compound & symmetry & case & measured & theory & remark & result \\
\hline
MgZn3O4 & No. 156 & -2% uniaxial strain along [0001] & - & SevenNet-0 (machine-learned potential) & - & energy relative to the unstrained cell 2.049 meV/atom; uniaxial stress, positive in tension -2.574 GPa \\
antiperovskite Mn3PdN & Pm-3m & - & - & DFT (PBEsol) & not the ground state & bulk modulus 163 GPa \\
vanadium dioxide (VO2) & No. 87 & - & - & DFT (PBEsol) & - & density of states within about 0.4 eV of the Fermi level 0.475 states/eV per atom; largest spin moment on one atom 1.167 μB \\
Sn4S5Se3 & No. 8 & Cm order with 46% unlike pairs & SnS1.25Se0.75 (alloy, P-3m1): optical gap = 1.71 eV (300 K, piezoreflectance) & PBEsol0 & - & calculated smallest direct gap 2.219 eV \\
ScInGa2O6 & No. 164 & -2% biaxial strain in the (10-10) plane & - & DFT (PBEsol) & - & energy relative to the unstrained cell 8.388 meV/atom; mean in-plane stress, positive in tension -5.742 GPa \\
TiSi2C3 & No. 156 & - & - & DFT (PBE) & - & hole mass (harmonic mean over directions) 0.905 m_e \\
Li4CuCoO4 & No. 10 & -0.5% biaxial strain in the (001) plane & - & MACE-MPA-0 (machine-learned potential) & - & volume 9.7 Å³ per atom \\
Ga2AlN3 & No. 156 & -1.5% uniaxial strain along [11-20] & - & r2SCAN+D3(BJ) & - & hole mass (harmonic mean over directions) 0.505 m_e; energy relative to the unstrained cell 2.640 meV/atom; uniaxial stress, positive in tension -4.753 GPa \\
BaSrCoNiO5 & No. 47 & at 4 GPa & - & DFT (PBE) & - & volume 12.7 Å³ per atom \\
Co3Ag & Pmmm & - & - & DFT (PBEsol) & - & volume 12.1 Å³ per atom \\
HfSi & Pnma & on the lattice of TiSi & - & LDA (VWN) & - & density of states within about 0.2 eV of the Fermi level 0.197 states/eV per atom \\
Sn7Si9 & R3m & -1.5% biaxial strain in the (0001) plane & - & DFT (PBEsol) & - & strain normal to the (0001) plane 0.888 % \\
CrB-type CuZr & - & -1.5% biaxial strain in the (100) plane & - & MS2 & - & density of states within about 0.2 eV of the Fermi level 1.004 states/eV per atom; mean Fermi velocity 2.433 10⁵ m/s \\
silver niobate (AgNbO3) & No. 221 & - & AgNbO3 (Pbcm): optical gap = 2.8 eV (roughly, at an unstated temperature, by optical absorption, on a polycrystal) & GW (G0W0@PBE) & - & calculated smallest direct gap 2.821 eV \\
B27 titanium monosilicide & - & -1.5% uniaxial strain along [010] & - & DFT (PBE) & - & longest distance from Ti to its first shell of neighbours 2.787 Å; mean transverse strain 0.458 % \\
ScGaGeSiO7 & No. 1 & -3% biaxial strain in the (001) plane, other dimensions held & - & HSE06 hybrid DFT & - & calculated band gap 6.23 eV \\